DFT results

tetragonal tetrapalladium sulfide (Pd4S) (P-42_1c, No. 114), uniaxial [100] strain of +1.2%; r²SCAN+SOC; D(E) averaged from about 0.2 eV below to about 0.2 eV above E_F: 0.513 states/eV per atom; ΔE vs. the undeformed cell: 0.874 meV/atom; uniaxial stress (tension positive): 1.609 GPa
tetragonal intermetallic HfNbZn6 (P4/mmm, No. 123); DFT-r2SCAN; ρ(300 K): 27.3 μΩ-cm
ZnGePAs (R3m), at 4 GPa; PET-OMat-S (machine-learned potential); average volume per atom: 20.9 Å^3/atom
cubic intermetallic HfIr3 (Pm-3m, No. 221), pressurized to 2 GPa; vdW-DF-cx; softest optical mode frequency at q = 0 (negative if unstable): 137.7 1/cm
TiGeO4 (I-4m2), -2.4% biaxial strain in the (110) plane; DFT-HSE06; softest optical mode frequency at q = 0 (negative if unstable): 187.6 1/cm
hexagonal titanium tantalum aluminum nitride (TiTaAlN) (P-6m2, No. 187); DFT-r2SCAN; average volume per atom: 13.4 Å^3/atom
L12 CrNi3 (Pm-3m); WC; net magnetization: 0.55 Bohr magnetons per atom
monoclinic LaY2F3At6 (Cm, No. 8); HSE06+D3(BJ); ΔE_f: -2.59 eV/atom
Ba2AgCuTe2F2 (P-4m2); DFT-r2SCAN; average electron effective mass: 0.34 m0
Ca2NiP (Amm2); DFT-HSE06; theoretical band-gap energy: 0.00 eV
trigonal Ga3Al3Te2SeS3 (P31m, No. 157); HSE06+D3(BJ); average volume per atom: 24.0 Å^3/atom
Rb2BiSbO4 (C2), +3% uniaxial strain along [100]; vdW-DF-cx (remark: doubtful: it relaxed to a cell whose proportions differ from the given one's by over 8%); theoretical minimum direct band gap: 1.720 eV
CuIn3N2S2 (P-4m2); MACE-MPA-0 (machine-learned potential) (remark: without LO-TO splitting); highest-frequency Γ mode without LO–TO splitting: 473 1/cm
alpha-germanium selenide (Pnma, No. 62), under biaxial strain of -1% in the (001) plane; r²SCAN+rVV10; ΔE vs. the undeformed cell: 0.820 meV/atom; average in-plane stress (tensile positive): -0.549 GPa
orthorhombic copper germanium sulfide (Cu2GeS3) (Imm2, No. 44); DFT-HSE06 (remark: doubtful); theoretical minimum direct band gap: 0.654 eV; vs expt.: Cu2GeS3 (Cc): band gap 1.59 eV (exciton photoluminescence)
rhombohedral potassium hexafluoroarsenate (KAsF6) (R-3, No. 148), uniaxial [0001] strain of +1.5%; AM05; theoretical minimum direct band gap: 5.545 eV